{"formula": "Be2VBO6", "sg": "C2", "xc": "r2SCAN, from the elastic constants", "longitudinal elastic wave velocity of the polycrystalline aggregate [km s⁻¹]": 8.55, "polycrystalline shear wave velocity v_s [km s⁻¹]": 4.98, "Debye temperature (T_D) derived from the elastic tensor [K]": 787}
{"formula": "AlGePN4", "sg": "I2_12_12_1, no. 24", "xc": "r2SCAN, from the elastic constants", "longitudinal elastic wave velocity of the polycrystalline aggregate [km s⁻¹]": 9.55, "polycrystalline shear wave velocity v_s [km s⁻¹]": 5.37, "Debye temperature (T_D) derived from the elastic tensor [K]": 807}
{"formula": "BP", "sg": "R3m", "xc": "r2SCAN+rVV10, from the elastic constants", "longitudinal elastic wave velocity of the polycrystalline aggregate [km s⁻¹]": 11.64, "polycrystalline shear wave velocity v_s [km s⁻¹]": 7.64, "Debye temperature (T_D) derived from the elastic tensor [K]": 1098, "experiment": "BP (F-43m): Debye temperature = 985 K"}
{"formula": "K4Cu3O2(BO3)", "sg": "P21/m", "xc": "r2SCAN+U, from the elastic constants", "longitudinal elastic wave velocity of the polycrystalline aggregate [km s⁻¹]": 4.02, "polycrystalline shear wave velocity v_s [km s⁻¹]": 2.02, "Debye temperature (T_D) derived from the elastic tensor [K]": 254}
{"formula": "2H-CuScO2", "xc": "r2SCAN, from the elastic constants", "longitudinal elastic wave velocity of the polycrystalline aggregate [km s⁻¹]": 6.85, "polycrystalline shear wave velocity v_s [km s⁻¹]": 3.27, "Debye temperature (T_D) derived from the elastic tensor [K]": 453}
{"formula": "LaRh3O6", "sg": "C2/m, no. 12", "xc": "r2SCAN, from the elastic constants", "longitudinal elastic wave velocity of the polycrystalline aggregate [km s⁻¹]": 5.74, "polycrystalline shear wave velocity v_s [km s⁻¹]": 3.03, "Debye temperature (T_D) derived from the elastic tensor [K]": 415}
{"formula": "SiB4O8", "sg": "C2, no. 5", "xc": "r2SCAN, from the elastic constants", "longitudinal elastic wave velocity of the polycrystalline aggregate [km s⁻¹]": 10.53, "polycrystalline shear wave velocity v_s [km s⁻¹]": 6.55, "Debye temperature (T_D) derived from the elastic tensor [K]": 1026}
{"formula": "Be2Ge3O8", "sg": "Pmn2_1, no. 31", "xc": "r2SCAN, from the elastic constants", "longitudinal elastic wave velocity of the polycrystalline aggregate [km s⁻¹]": 8.68, "polycrystalline shear wave velocity v_s [km s⁻¹]": 5.02, "Debye temperature (T_D) derived from the elastic tensor [K]": 792}
{"formula": "K3V5O14", "sg": "P-1, no. 2", "xc": "r2SCAN+rVV10, from the elastic constants", "longitudinal elastic wave velocity of the polycrystalline aggregate [km s⁻¹]": 4.00, "polycrystalline shear wave velocity v_s [km s⁻¹]": 1.95, "Debye temperature (T_D) derived from the elastic tensor [K]": 265}
{"formula": "K5CuO2(O2)", "sg": "Cc", "xc": "r2SCAN+U, from the elastic constants", "longitudinal elastic wave velocity of the polycrystalline aggregate [km s⁻¹]": 3.81, "polycrystalline shear wave velocity v_s [km s⁻¹]": 1.91, "Debye temperature (T_D) derived from the elastic tensor [K]": 225}
{"formula": "Be5PtTe6", "sg": "P4_2/mmc, no. 131", "xc": "r2SCAN, from the elastic constants", "longitudinal elastic wave velocity of the polycrystalline aggregate [km s⁻¹]": 4.22, "polycrystalline shear wave velocity v_s [km s⁻¹]": 2.31, "Debye temperature (T_D) derived from the elastic tensor [K]": 267}
{"formula": "LiGaGe2N4", "sg": "I-42m", "xc": "r2SCAN, from the elastic constants", "longitudinal elastic wave velocity of the polycrystalline aggregate [km s⁻¹]": 7.64, "polycrystalline shear wave velocity v_s [km s⁻¹]": 4.43, "Debye temperature (T_D) derived from the elastic tensor [K]": 650}
{"formula": "Cu7MgGe8O24", "sg": "P2/m, no. 10", "xc": "r2SCAN, from the elastic constants", "longitudinal elastic wave velocity of the polycrystalline aggregate [km s⁻¹]": 4.20, "polycrystalline shear wave velocity v_s [km s⁻¹]": 2.47, "Debye temperature (T_D) derived from the elastic tensor [K]": 307}
{"formula": "Mg7Ge2Bi2", "sg": "P-4m2, no. 115", "xc": "r2SCAN, from the elastic constants", "longitudinal elastic wave velocity of the polycrystalline aggregate [km s⁻¹]": 4.39, "polycrystalline shear wave velocity v_s [km s⁻¹]": 2.60, "Debye temperature (T_D) derived from the elastic tensor [K]": 290}
{"formula": "full-Heusler Ru2TiGe", "xc": "r2SCAN, from the elastic constants", "longitudinal elastic wave velocity of the polycrystalline aggregate [km s⁻¹]": 6.63, "polycrystalline shear wave velocity v_s [km s⁻¹]": 3.70, "Debye temperature (T_D) derived from the elastic tensor [K]": 512, "experiment": "Debye temperature = 487 K (polycrystal, calorimetric, low-temperature heat capacity)"}
{"formula": "BaFe2O4", "sg": "P2_1, no. 4", "xc": "r2SCAN+U, from the elastic constants", "longitudinal elastic wave velocity of the polycrystalline aggregate [km s⁻¹]": 4.85, "polycrystalline shear wave velocity v_s [km s⁻¹]": 2.48, "Debye temperature (T_D) derived from the elastic tensor [K]": 326}
{"formula": "Be4Pd2Se5S", "sg": "P-4m2, no. 115", "xc": "r2SCAN, from the elastic constants", "longitudinal elastic wave velocity of the polycrystalline aggregate [km s⁻¹]": 4.98, "polycrystalline shear wave velocity v_s [km s⁻¹]": 2.47, "Debye temperature (T_D) derived from the elastic tensor [K]": 308}
{"formula": "chalcopyrite MgSiAs2", "xc": "r2SCAN, from the elastic constants", "longitudinal elastic wave velocity of the polycrystalline aggregate [km s⁻¹]": 5.50, "polycrystalline shear wave velocity v_s [km s⁻¹]": 3.00, "Debye temperature (T_D) derived from the elastic tensor [K]": 345}
{"formula": "Pt6AsS11", "sg": "P2/m, no. 10", "xc": "r2SCAN, from the elastic constants", "longitudinal elastic wave velocity of the polycrystalline aggregate [km s⁻¹]": 3.48, "polycrystalline shear wave velocity v_s [km s⁻¹]": 1.96, "Debye temperature (T_D) derived from the elastic tensor [K]": 210}
{"formula": "LaSeS", "sg": "P2_1/c, no. 14", "xc": "r2SCAN, from the elastic constants", "longitudinal elastic wave velocity of the polycrystalline aggregate [km s⁻¹]": 4.70, "polycrystalline shear wave velocity v_s [km s⁻¹]": 2.67, "Debye temperature (T_D) derived from the elastic tensor [K]": 303}
{"formula": "zinc-blende AlP", "xc": "r2SCAN+rVV10, from the elastic constants", "longitudinal elastic wave velocity of the polycrystalline aggregate [km s⁻¹]": 8.24, "polycrystalline shear wave velocity v_s [km s⁻¹]": 4.66, "Debye temperature (T_D) derived from the elastic tensor [K]": 560, "experiment": "Debye temperature = 687 K (300 K)"}
{"formula": "NaCaTi2W2Co4GeAs5", "sg": "Pm, no. 6", "xc": "r2SCAN, from the elastic constants", "longitudinal elastic wave velocity of the polycrystalline aggregate [km s⁻¹]": 5.04, "polycrystalline shear wave velocity v_s [km s⁻¹]": 2.83, "Debye temperature (T_D) derived from the elastic tensor [K]": 361}
{"formula": "MgBeTe2", "sg": "I-42d, no. 122", "xc": "r2SCAN+rVV10, from the elastic constants", "longitudinal elastic wave velocity of the polycrystalline aggregate [km s⁻¹]": 4.25, "polycrystalline shear wave velocity v_s [km s⁻¹]": 2.29, "Debye temperature (T_D) derived from the elastic tensor [K]": 250}
{"formula": "Li2Ta2TeO9", "sg": "R3c, no. 161", "xc": "r2SCAN, from the elastic constants", "longitudinal elastic wave velocity of the polycrystalline aggregate [km s⁻¹]": 6.64, "polycrystalline shear wave velocity v_s [km s⁻¹]": 3.98, "Debye temperature (T_D) derived from the elastic tensor [K]": 596}